Simulation summary

crystal & space group & system & method & remark & result & experiment \\
\hline
orthorhombic Ru$_3$Ir & Pmm2, #25 & +3% isotropic strain within the (001) plane & revTPSS & doubtful & mean Fermi speed 5.027 10⁵ m/s & - \\
VW$_2$S$_3$Se$_3$ & - & sheet & r²SCAN & doubtful: so small a gap may close between the k-points & calculated band gap 0.04 eV & - \\
Ta2NbW2C5 & R-3m & at 5 GPa & GGA-PBEsol & - & density of electronic states g(E) within roughly 0.2 eV on either side of the Fermi level 0.317 states/eV per atom & - \\
cubic diamond (carbon) & - & - & GW (G0W0@PBE) & - & calculated band gap 5.53 eV & band gap 5.33 eV (diamond) \\
rhombohedral SrPbSe$_2$ & R-3m, #166 & - & GGA-PBE & - & direction-averaged hole mass m$_h$ (harmonic mean) 0.359 m₀ & - \\
TaVS5 & Pm & at 12 GPa & GGA-PBEsol & - & cell volume per atom 15.4 Å³ per atom & - \\
orthorhombic Cu$_2$SeCl$_2$ & Pmmm, #47 & - & LDA & - & density of electronic states g(E) within roughly 0.2 eV on either side of the Fermi level 0.773 states/eV per atom & - \\
tetragonal B$_2$NP & P-4m2, #115 & - & GGA-PBEsol & - & C33 504.7 GPa; C44 248.6 GPa; ν$_{VRH}$ 0.147; Vickers hardness (empirical model) 32.39 GPa; polycrystalline P-wave velocity 12.70 km/s; polycrystalline shear wave velocity 8.173 km/s & - \\
monoclinic Mo$_4$SeS$_7$ & Cm, #8 & +2.25% isotropic strain within the (001) plane & PBE+D3(BJ) & - & largest Se–ligand distance in the first coordination shell 2.533 Å; strain along the (001) plane normal -0.893 % & - \\
InGaNAs & R3m & - & r²SCAN & - & cell volume per atom 18.9 Å³ per atom & - \\
tetragonal Sr$_2$RuNbO$_6$ & I4/m, #87 & ε_[110] = -3%, uniaxial & GGA-PBEsol & - & cell parameter along the c axis 8.027 Å; density 6.361 g/cc; average nearest-neighbor distance 2.088 Å; shortest Sr–neighbor distance in the first coordination shell 2.591 Å; largest Sr–ligand distance in the first coordination shell 3.043 Å; ⟨ε$_⊥$⟩ 0.649 % & - \\
monoclinic Al$_4$PAs$_3$ & Cm, #8 & 42% unlike-species pairs, Cm ordering & PET-OMAD-S (machine-learned potential) & - & cell volume per atom 22.2 Å³ per atom & - \\
wurtzite gallium(III) arsenide & - & - & GFN1-xTB (tight binding) & - & cell volume per atom 24.1 Å³ per atom & GaAs (F-43m): volume 22.59 Å³/atom (diffraction) \\
rhombohedral NaBiSe$_2$ & R-3m, #166 & - & r²SCAN & - & calculated band gap 1.44 eV & - \\
monoclinic Si$_3$GeO$_8$ & C2, #5 & - & AM05 & - & direction-averaged hole mass m$_h$ (harmonic mean) 2.385 m₀ & - \\
tetragonal barium peroxide & - & +5.4% shear, axes [001] and [100] & GGA-PBE & - & ε(0) 18.7 & unstrained BaO2 (C11, I4/mmm): static permittivity 10.7 (at 2 MHz) \\
orthorhombic Ti$_2$NbCo$_2$Al$_3$ & Pmm2, #25 & under uniaxial strain of -3.6% in the [100] direction, other dimensions fixed & GGA-PBE & - & net spin moment 0.12 μB per atom & - \\
tetragonal TaO$_2$F (tantalum dioxyfluoride) & P4/mmm, #123 & ε_[001] = -3.6%, uniaxial & GGA-PBE & - & cell volume per atom 15.0 Å³ per atom & - \\
cubic LiPdGa$_2$ & Fm-3m, #225 & at 15 GPa & LDA & without LO-TO splitting & highest phonon wavenumber at q = 0 (without LO–TO splitting) 427 cm⁻¹ & - \\
cubic Pb$_2$FeCoO$_6$ & Fm-3m, #225 & - & rSCAN & - & net spin moment 0.60 μB per atom & - \\
cubic AuZn & Pm-3m, #221 & same cell size and shape as CuZn & GGA-PBE & - & C44 136.5 GPa; ν$_{VRH}$ 0.413 & - \\
orthorhombic HfTaTi$_2$Si$_4$ & Pmmm, #47 & at 6 GPa & GGA-PBEsol & - & cell volume per atom 14.6 Å³ per atom & - \\
trigonal AuCuSn$_2$ & P-3m1, #164 & ε_[1-100] = -1.5%, uniaxial & GGA-PBE & doubtful & elastic strain energy 0.388 meV atom⁻¹ & - \\
cubic Ti (titanium) & Fm-3m, #225 & - & revPBE & - & bulk modulus K 105 GPa & Ti (P63/mmc): bulk modulus 108 GPa (polycrystal, 293 K) \\
HfTiO4 & I-4m2 & +2% biaxial strain in the (001) plane & HSE06 & - & calculated band gap 3.62 eV & HfTiO4 (orthorhombic, Pbcn): optical gap 3.42 eV (nanostructure, nanocrystalline sputtered film, allowed indirect transition, optical transmission) \\
GdPd & Cmcm & -0.5% uniaxial strain along [010] & GGA-PBEsol & - & calculated band gap 0.00 eV & - \\
SiIn & I-4m2 & - & GGA-PBE & - & density of electronic states g(E) within roughly 0.2 eV on either side of the Fermi level 0.507 states/eV per atom; mean Fermi speed 9.975 10⁵ m/s & - \\
trigonal S (sulphur) & P3$_1$21, #152 & - & GGA-PBE & doubtful & cell volume per atom 32.3 Å³ per atom & S (Fddd): volume 26.15 Å³/atom (293 K, diffraction) \\
rhombohedral K$_2$O$_6$BrCl & R3m, #160 & ε_[1-100] = +3.6%, uniaxial & PET-OMAD-S+D3(BJ) (machine-learned potential) & - & cell volume per atom 15.8 Å³ per atom & - \\
BiScSTe$_2$ & - & sheet, under an in-plane biaxial strain of +1% & HSE06 & - & calculated band gap 1.40 eV & - \\
trigonal W$_4$Se$_5$Te$_3$ & P3m1, #156 & ε_[1-100] = -0.5%, uniaxial & SevenNet-0+D3(BJ) (machine-learned potential) & - & cell volume per atom 21.7 Å³ per atom & - \\
Ta2O5 & C2/m & - & optB88-vdW & - & calculated band gap 2.12 eV & Ta2O5 (Amm2): band gap 4.0 eV (powder, diffuse reflectance) \\